According to TPSS, K2MgC2O6 (R-3m) has a formation energy of -1.91 eV per atom. According to DFT-HSE06, orthorhombic Y2AgSi (Amm2) has a transverse speed of sound in a polycrystal of 2.925 km/s and an elastic Debye temperature of 335.4 K. According to DFT-r2SCAN, tetragonal La2AsS (P4/mmm) has an elastic Debye temperature of 305.5 K. According to MACE-MPA-0 (machine-learned potential), Pd3In (Pm-3m) (remark: without LO-TO splitting) has a highest zone-center phonon frequency of 172 cm⁻¹. According to DFT-PBEsol, monoclinic Ba2MgCdZn2Se6 (C2/m) (+1.6% equibiaxial strain in (010)) has a theoretical band gap of 1.91 eV. According to PET-OMat-S (machine-learned potential), rhombohedral Al4NAs2P (R3m) has a volume of 19.4 Å³ per atom. At the DFT-r2SCAN level, TiNbC2 (R3m) (on the lattice of TiCrC2) shows a density of states within about 0.2 eV of the Fermi level of 0.371 states/eV per atom and a mean Fermi velocity of 3.863 10⁵ m/s. At the DFT-HSE06 level, trigonal Ge5SnS5Te (P3m1) (-3.6% equibiaxial strain in (0001)) shows a theoretical band gap of 0.00 eV. According to DFT-r2SCAN, MgZn5S2Se4 (Cm) (-1.5% uniaxial strain along [001]) has a lowest optical phonon at the zone centre (negative if imaginary) of 49.46 cm⁻¹, a mean electronic relative permittivity of 5.650 and a long-wavelength refractive index (mean over directions) of 2.377. According to DFT-PBEsol, tetragonal MgAg2SnS4 (P-42m) (remark: doubtful: two programs disagree under PBEsol) has a lattice thermal conductivity along the c axis at 300 K of 1.165 W/(m K) and a mean lattice thermal conductivity at 300 K with a single isotope of each element of 1.418 W/(m K). When Si (Cmcm) is measured, the smallest direct gap is 1.39 eV (powder, optical absorption edge). At the sX-LDA level, open-framework elemental silicon (Si24) (Cmcm) shows a theoretical smallest direct gap of 0.807 eV. At the HSEsol level, hcp Ag (P63/mmc) (+1% biaxial strain in the (11-20) plane) shows a density of states within about 0.2 eV of the Fermi level of 0.251 states/eV per atom, a mean Fermi velocity of 14.43 10⁵ m/s, an energy relative to the unstrained cell of 1.428 meV/atom and a mean in-plane stress, positive in tension of 1.152 GPa. According to DFT-r2SCAN, orthorhombic Fe2Pt (Cmmm) has a net magnetic moment of 2.14 μB per atom. At the DFT-r2SCAN level, In2Al4P3As3 (P3m1) (on the lattice of Ga2Al4P3As3) (remark: without LO-TO splitting) shows a highest zone-center phonon frequency of 498 cm⁻¹. According to PET-MAD-S 1.6 (machine-learned potential), orthorhombic LaNiO3 (Imma) (sheared by +0.75% between the [010] and [001] axes) (remark: without LO-TO splitting) has a highest zone-center phonon frequency of 597 cm⁻¹. When HfO2 (phase not stated) is measured, the band gap is 5.6 eV (approximate, gate dielectric). According to AM05, tetragonal hafnium(IV) oxide has a theoretical band gap of 4.67 eV. According to SCAN+rVV10, trigonal AcHgO6I (P312) (-3% equibiaxial strain in (0001)) has a volume of 15.2 Å³ per atom. At the DFT-HSE06 level, orthorhombic Cs2Pd2PtSe4 (Fmmm) (-1.5% equibiaxial strain in (010)) shows a theoretical smallest direct gap of 2.036 eV. At the optB86b-vdW level, rhombohedral Ag2Ga2SSe3 (R3m) shows a density of states within about 0.2 eV of the Fermi level of 0.647 states/eV per atom. According to r²SCAN+rVV10, delta-elemental chromium has a density of states within about 0.4 eV of the Fermi level of 0.715 states/eV per atom. According to PET-OMAD-S (machine-learned potential), tetragonal WPt (P4/nmm) (remark: without LO-TO splitting) has a highest zone-center phonon frequency of 205 cm⁻¹. According to PET-OMat-S (machine-learned potential), monoclinic GaAlBiSb (Cc) (remark: without LO-TO splitting) has a highest zone-center phonon frequency of 295 cm⁻¹. At the DFT-HSE06 level, rhombohedral SrMgSeTe (R3m) shows a theoretical smallest direct gap of 2.600 eV. According to PET-OMat-S (machine-learned potential), rhombohedral Mg2Zn5S7 (R3m) has a volume of 21.0 Å³ per atom.